Simulation summary

1. PtTeSeS3 (space group P-1): DFT (LDA) (remark: doubtful: the gap is so narrow that the bands may be crossed or inverted) computed band-gap energy 0.1 eV
2. La3RhAl3Ge2 (space group P-62m), (10-10) surface, 18.7 Å film: HISS computed band-gap energy 0.0 eV
3. Z phase (TaCrN): HSEsol computed band-gap energy 0.0 eV
4. (100) BaYNO surface (space group Pca21), t_film = 10.7 Å: HISS computed band-gap energy 2.2 eV
5. RhPdZnGa, (110) film, with a thickness of about 8 Å: BLYP computed band-gap energy 0.0 eV
6. Ca5Pb3 (space group P63/mcm), (10-11) surface, 10.4 Å film: HSE12s (remark: doubtful: the gap is so narrow that the bands may be crossed or inverted) computed band-gap energy 0.1 eV
7. ScTa3Ru4 (space group P4/mmm): DFT (r2SCAN) computed band-gap energy 0.0 eV
8. (11-20) RhPt3 surface (space group R-3m), t_film = 6.9 Å: hybrid DFT (HSE06) computed band-gap energy 0.0 eV
9. La4BBrCl4 (space group C2/m), (100) surface, 8.6 Å film: PBEsol+D3(BJ) computed band-gap energy 0.0 eV
10. (100) In5PAs3Sb surface (space group Imm2), t_film = 8.7 Å: hybrid DFT (HSE06) computed band-gap energy 1.3 eV
11. (10-10) CrPdP surface (space group P-62m), t_film = 16.4 Å: DFT-PBEsol computed band-gap energy 0.0 eV
12. HfTi4W (space group Cmmm): hybrid DFT (HSE06) computed band-gap energy 0.0 eV
13. InAl3P3As (space group Pm): evGW0@PBEsol computed band-gap energy 2.4 eV
14. (001) pyrite-type FeTe2 surface, t_film = 12.4 Å: hybrid DFT (HSE06) computed band-gap energy 1.4 eV [experimental value: bulk FeTe2 (Pnnm): band gap = 0.92 eV (thermal gap)]
15. BaMg2Te3 (space group Immm): DFT (r2SCAN) computed band-gap energy 1.3 eV
16. WV2O6 (space group P42/mnm): HSE12s (remark: doubtful) computed band-gap energy 2.2 eV
17. Nb2Al3 (space group C2/m), (100) surface, 10.4 Å film: optB86b-vdW computed band-gap energy 0.0 eV
18. CuAgCdGeSe2Te2 (space group P1): hybrid DFT (HSE06) computed band-gap energy 0.8 eV
19. VPd3Cu2, (101) film, ~13 Å slab cut parallel to {301} of the tetragonal parent structure, with Zn occupying the outermost Cu sites: hybrid DFT (HSE06) computed band-gap energy 0.0 eV
20. (110) Sc2PdAg surface (space group P4/mmm), t_film = 7.0 Å: hybrid DFT (HSE06) computed band-gap energy 0.0 eV
21. Pt2NiAg (space group P4/mmm), (110) surface, 7.7 Å film: DFT-PBEsol computed band-gap energy 0.0 eV
22. (010) Cs2SrPb2Se4 surface (space group C2/m), t_film = 8.6 Å: hybrid DFT (HSE06) computed band-gap energy 2.5 eV
23. cubic BaF2 (space group Fm-3m): hybrid DFT (HSE06) computed band-gap energy 8.7 eV [experimental value: band gap = 10.5 eV]
24. Li5NBr2 (space group Immm), (010) surface, 12.0 Å film: optB88-vdW computed band-gap energy 1.3 eV